Calculated properties

Compound, Space group, Case, Method, Remark, Result, experiment
Ti3TaSi4, Pmmm, "neutral missing Si atom (site 1 of 2), relative to the pure elements, supercell of 32 atoms", PBEsol, -, formation energy 2.28 eV, -
r-BN, R3m, "free-standing 2D crystal, number of layers: 4", LDA (VWN), -, electron effective mass 0.49 m_0, -
(0 1 0)-oriented HfSiO4 surface, Cmmm, 9.8 Å thin film, revPBE, -, ionization potential (IP) 6.65 eV, -
W2Ta2C3N, Fmm2, -, PBEsol, -, C–neighbour distance averaged over the 6 closest atoms 2.214 Å, -
Cr3Fe4, C2/m, "(100) surface, 12.4 Å film", MEAM (force field), -, surface energy σ 2.41 J m⁻², -
ZrTiSi2, P21/m, "Al substituting for Si (next to 2 Si, 3 Ti and 4 Zr), 12.5% Al", PBEsol, -, DOS near E_F (about ±0.4 eV) 0.408 states/eV per atom, -
(0 0 1)-oriented Nb2CN surface, Pmmn, 6.3 Å thin film, PBEsol, -, mean nearest-neighbour (NN) spacing 2.127 Å; geometric slab thickness excluding atomic radii 4.595 Å; min. internuclear distance 2.069 Å, -
Al2O3, R3m, "Pb dopant on an Al site (6-fold site), 1/14 substitution", r2SCAN, -, ΔE_sub 6.93 eV, -
Cd2P3I, C2/c, -, PBEsol, -, V/N 23.4 Å^3/atom, Cd2P3I (Cc): volume 23.74 Å³/atom (diffraction)
K2MgZnF6, I4/mmm, "Cs substituting for K, 1 in 6", HSE06@PBE, -, calculated largest gap near E_F 7.771 eV; calculated HOMO-LUMO gap 7.771 eV, -
(1 0 0)-oriented ZnLiPS4 surface, I-4, 11.4 Å thin film, HSE06@PBE, -, "calculated direct gap E_g,dir 3.907 eV", -
SbVC2, R3m, -, PBE+D3(BJ), -, formation energy 0.78 eV per atom, -
beta-MgCl2, P-3m1, "sheet, 3 layers", r2SCAN+D3(BJ), -, ionization potential (IP) 8.48 eV, -
(11-20)-oriented MgKAs surface, P63mc, 4.5 Å thin film, PBEsol, -, electron affinity χ 1.97 eV, -
BaSnF4, P4/nmm, -, PBE+D3(BJ), -, unit-cell parameter a 4.403 Å; c lattice constant 10.87 Å; crystallographic density D_x 5.232 g/cm3; mean nearest-neighbour (NN) spacing 2.343 Å; average layer-to-layer distance 10.87 Å, "a = 4.36, c = 11.409 Å (tetragonal, powder, precipitated and leached in water, crystallites about 7 by 21 nm, X-ray diffraction), density 5.15 g/cm³ (tetragonal, X-ray density)"
MoS2, -, "neutral Mo vacancy in a sheet, 36-atom cell", LAK, -, ionization potential (IP) 6.02 eV, -
ordered Hf0.5Zr0.5S2, C2/m, -, PBE+D3(BJ), -, "calculated direct gap E_g,dir 0.727 eV", -
HfNi2Si2, I4/mmm, -, r2SCAN, -, DOS near E_F (about ±0.2 eV) 0.488 states/eV per atom, -
InBi, -, "(100) film, about 10 Å thick", RPBE, -, work function Φ 3.82 eV, -
(0 0 1)-oriented BeAu surface, P213, 11.6 Å thin film, PBEsol+D3(BJ), doubtful: it includes the strain energy of another functional's geometry, surface energy σ 2.30 J m⁻², -
PtIrSi2, Pmc21, "neutral missing Ir atom, cell size N_atoms = 32", PBEsol, -, DOS near E_F (about ±0.4 eV) 0.206 states/eV per atom, -
ordered Cd0.5Zn0.5Te, P3m1, -, PBE, -, formation energy -0.44 eV per atom, -
delafossite CoPdO2, R-3m, -, PBE, -, formation energy -0.86 eV per atom, -
(11-20)-oriented B2NP surface, R3m, 8.7 Å thin film, PBE, -, electron affinity χ 4.60 eV, -